First-principles data

Formula, Symmetry, System, Method, Remark, Result, experiment
HfWN2, P-6m2, P-6m2 order with 62% unlike pairs, PBE, -, crystal density 14.65 g/cm3; average nearest-neighbor distance ⟨d_NN⟩ 2.209 angstrom; lattice parameter a 5.918 angstrom; cell length c 5.836 angstrom, -
orthorhombic YAl3N4, #65, +1.5% biaxial strain in the (001) plane, PBE, without LO-TO splitting, top zone-centre optical mode 702 cm-1, -
delafossite CuAlO2, R-3m, +1.6% biaxial strain in the (0001) plane, PBEsol, -, lowest optical phonon frequency at Γ (imaginary shown as negative) 153.2 cm-1; ⟨ε_∞⟩ 5.548; polarization-averaged long-wavelength refractive index 2.355, "unstrained CuAlO2 (R-3m): electronic permittivity 3.6 (single crystal, along c, refractive index from interference fringes)"
tetragonal Ni2HgSi, #123, at 12 GPa, PBE, -, calculated band gap 0.0 eV, -
trigonal MgZnO2, #156, -1.5% biaxial strain in the (0001) plane, mBJ, -, CBM effective mass 0.44 m_0, -
rhombohedral Al5PAs4, #160, -, PBE, -, crystal density 3.364 g/cm3; average nearest-neighbor distance ⟨d_NN⟩ 2.450 angstrom; lattice parameter a 4.021 angstrom; cell length c 49.25 angstrom; average nearest-neighbor distance at the 4-coordinate Al site 2.463 angstrom, -
tetragonal CuBiOTe, #129, "+3% uniaxial strain along [001], other dimensions held", PBE, -, average nearest-neighbor distance ⟨d_NN⟩ 2.535 angstrom; shortest bond length from Bi to its first coordination sphere 2.381 angstrom; maximum first-shell bond length around bismuth 2.381 angstrom, -
monoclinic Au3Ag2In2Sn3, #12, -, PET-OMat-S (machine-learned potential), without LO-TO splitting, top zone-centre optical mode 159 cm-1, -